## Ti2Nb4C3 (space group P-3m1)
r2SCAN+SOC results
volume: 13.8 Å³ per atom

## Z-phase NbCrN, uniaxially strained by +2% along [001]
DFT-PBEsol results
volume: 11.0 Å³ per atom
experiment: unstrained NbCrN (P4/nmm): volume 11.36 Å³/atom (diffraction)

## Rh2In2Sn (space group P-3m1), +3% (0001) biaxial strain
DFT (r2SCAN) results
volume: 19.9 Å³ per atom

## ordered ZnS0.4Se0.6 (space group Imm2)
MACE-MPA-0 (machine-learned potential) results
volume: 22.3 Å³ per atom

## Sc6As2PS3 (space group C2/m)
DFT-PBEsol results
volume: 18.2 Å³ per atom

## 3R-tungsten(IV) selenide, -0.5% (0001) biaxial strain
rev-vdW-DF2 results
volume: 20.5 Å³ per atom
experiment: unstrained WSe2 (P63/mmc): volume 20.26 Å³/atom (diffraction)

## Pb2HgSSe2 (space group P3m1)
DFT-PBEsol results
volume: 33.4 Å³ per atom

## ordered Cs0.5Rb0.5NaTiO3 (space group Amm2), uniaxially strained by +2.4% along [100]
DFT-PBEsol results
volume: 15.4 Å³ per atom

## GeBi2Te4 (space group R-3m)
GFN1-xTB (tight binding) results
volume: 28.1 Å³ per atom
experiment: volume 29.61 Å³/atom (diffraction)

## RbBaBi (space group P4/nmm)
PET-OMat-S+D3(BJ) (machine-learned potential) results
volume: 52.4 Å³ per atom

## K2TlCl3 (space group Immm), +0.5% (100) biaxial strain
hybrid DFT (HSE06) results
volume: 33.0 Å³ per atom

## MgPb2S2Se (space group I4/mmm), at 4 gigapascals
DFT (LDA) results
volume: 22.1 Å³ per atom

## SrCa2Te2Se (space group C2/m)
DFT-PBEsol results
remark: doubtful: it relaxed to a cell whose proportions differ from the given one's by over 8%
volume: 30.7 Å³ per atom

## Al2In2N2PAs (space group Pmm2)
DFT-PBEsol results
volume: 17.6 Å³ per atom

## CuAuSn (space group I4/mmm), uniaxially strained by +3% along [110]
optB88-vdW results
volume: 19.3 Å³ per atom

## Hf2Pt2GaSb (space group I-42d)
revPBE0 results
volume: 20.6 Å³ per atom

## ordered Cs0.5Rb0.5Te (space group Pmc21)
DFT (r2SCAN) results
volume: 43.4 Å³ per atom

## Nb9Fe2Ru (space group C2/m), +2% (001) biaxial strain
DFT-PBEsol results
volume: 16.1 Å³ per atom

## ordered Ni2Sn0.5Si0.5O4 (space group F-43m), at 4 gigapascals
hybrid DFT (HSE06) results
volume: 10.0 Å³ per atom

## LaNiZnGa (space group R3m)
DFT (LDA) results
volume: 18.6 Å³ per atom

## ordered Rb0.5Cs0.5Au2P (space group I-4m2)
DFT (r2SCAN) results
volume: 32.9 Å³ per atom

## MgRuIrSn (space group Imm2)
SevenNet-l3i5 (machine-learned potential) results
volume: 16.0 Å³ per atom

## A15 Mo3Sn, -2% (001) biaxial strain
DFT-PBEsol results
volume: 15.8 Å³ per atom

## SrZn3Ga (space group I4mm)
PET-OMat-S (machine-learned potential) results
volume: 20.9 Å³ per atom